Formula	Symmetry	System	Method	Calculated band gap [eV]	experimental value
Ta2TiWC2	P3m1	-	HISS	0.00	-
Ir3In2Al	P4/mmm	+3.6% biaxial strain in the (001) plane	DFT-PBEsol	0.00	-
Ga3NAs2	P3m1	+2.4% biaxial strain in the (10-10) plane	HSEsol	0.00	-
double perovskite LiLa2NbO6	-	+0.5% biaxial strain in the (001) plane	DFT-r2SCAN	3.92	-
RaZrO3	Pm-3m	-	DD-r²SCANH	5.55	-
NbW3	Immm	-	WC	0.00	-
HgZnS2	Pna21	+2% biaxial strain in the (001) plane, other dimensions held	DD-r²SCANH	1.87	-
Cs2H2FBr3	Fmm2	on the lattice of Cs2H2FCl3	DFT-HSE06	5.29	-
ZrV3C4	Pm-3m	-	HISS+SOC	0.00	-
1T-HfSe2	P-3m1	at 6 GPa	PBE0	1.26	HfSe2 (P-3m1) at ambient pressure: band gap 1.24 eV (300 K, transmittance and thermoreflectance)
AlB2P3	P3m1	-	DFT-HSE06	0.83	-
B1 strontium selenide	-	-3.6% biaxial strain in the (001) plane, other dimensions held	DFT-HSE06	2.90	unstrained SrSe (NaCl type, Fm-3m): band gap 3.81 eV (single crystal, 2 K, indirect, X conduction band to Γ valence band)
zinc-blende ZnSe	F-43m	+1% uniaxial strain along [110], other dimensions held	DFT (LDA)	0.94	unstrained ZnSe (cubic, F-43m): band gap 2.6 eV
TaVAl	Imma	-	optPBE-vdW	0.00	-
Sr4Se2BrCl3	Cm	on the lattice of Sr4Te2BrCl3	DFT-HSE06	4.14	-
Rb4SeTe	R-3m	-2.4% biaxial strain in the (11-20) plane	DFT-HSE06	2.60	-
L12 Fe3Pt	Pm-3m	-	DFT-HSE06	0.00	-
RuAu5	Cmmm	-	PBEsol+DMFT	0.00	-
HfCoGa5	P4/mmm	-	r²SCAN+rVV10	0.00	-
Cd3Al3Bi3SeS2	Cm	on the lattice of Cd3Ga3Bi3SeS2	DFT-r2SCAN	0.00	-
La3TaO7	C2221	-	PBEsol+U	3.61	La3TaO7 (orthorhombic weberite, Cmcm): band gap 4.6 eV
As2SSe2	R-3m	-	HSE06+D3(BJ)	0.74	As2SSe2 (amorphous): optical gap 1.62 eV (298 K, photon energy where absorption coefficient is about 8 cm-1, optical transmission)
BaCaBiSbO6	R3	-	DFT-r2SCAN	2.69	-
BeZnTe2	R3m	+1.2% biaxial strain in the (0001) plane	PBEsol+D3(BJ)	1.78	-